Calculated properties

- Sn3SSe2 in P-3m1, lattice parameters set to Pb3SSe2 values: DFT-LDA (remark: without LO-TO splitting) highest-frequency Γ mode without LO–TO splitting 190 cm-1
- Pb3Hg2S3Se2 in R3m: PET-OMat-S (machine-learned potential) (remark: without LO-TO splitting) highest-frequency Γ mode without LO–TO splitting 205 cm-1
- Co3Ni2Pd in P-3m1: SevenNet-l3i5 (machine-learned potential) (remark: without LO-TO splitting) highest-frequency Γ mode without LO–TO splitting 362 cm-1
- AuCu3-type In3Y in Pm-3m: DFT-LDA (remark: without LO-TO splitting) highest-frequency Γ mode without LO–TO splitting 172 cm-1
- CoMnSr2O6 in P4/mmm: MACE-MPA-0 (machine-learned potential) (remark: without LO-TO splitting) highest-frequency Γ mode without LO–TO splitting 397 cm-1
- ordered Ge0.25Si0.75 in R3m, -1.5% equibiaxial strain in (0001): PET-OMat-S (machine-learned potential) (remark: without LO-TO splitting) highest-frequency Γ mode without LO–TO splitting 499 cm-1 [measured: Ge0.25Si0.75 (diamond-type random alloy, Fd-3m): highest zone-centre phonon 502 cm⁻¹ (film, 300 K, Raman scattering)]
- Ta2Nb3N5 in R-3m: PET-MAD-S 1.6 (machine-learned potential) (remark: without LO-TO splitting) highest-frequency Γ mode without LO–TO splitting 543 cm-1
- ferroelectric LiNbO3 in R3c, +3% biaxial strain in the (0001) plane, other dimensions held: DFT-LDA (remark: without LO-TO splitting) highest-frequency Γ mode without LO–TO splitting 873 cm-1 [measured: unstrained LiNbO3 (R-3): highest zone-centre phonon 738 cm⁻¹ (powder, Raman scattering)]
- alpha-cristobalite SiO2, [110], [001] shear strain component = +0.75%: BKS (force field) (remark: without LO-TO splitting) highest-frequency Γ mode without LO–TO splitting 1235 cm-1 [measured: unstrained SiO2 (P41212): highest zone-centre phonon 1196 cm⁻¹ (powder, infrared spectroscopy)]
- NiRuGeSi in P4mm: GGA-PBEsol (remark: without LO-TO splitting) highest-frequency Γ mode without LO–TO splitting 364 cm-1
- CdSiO3 in R-3c: GGA-PBE (remark: without LO-TO splitting) highest-frequency Γ mode without LO–TO splitting 771 cm-1
- ordered AlP0.25As0.75 in P-43m: GGA-PBEsol (remark: without LO-TO splitting) highest-frequency Γ mode without LO–TO splitting 396 cm-1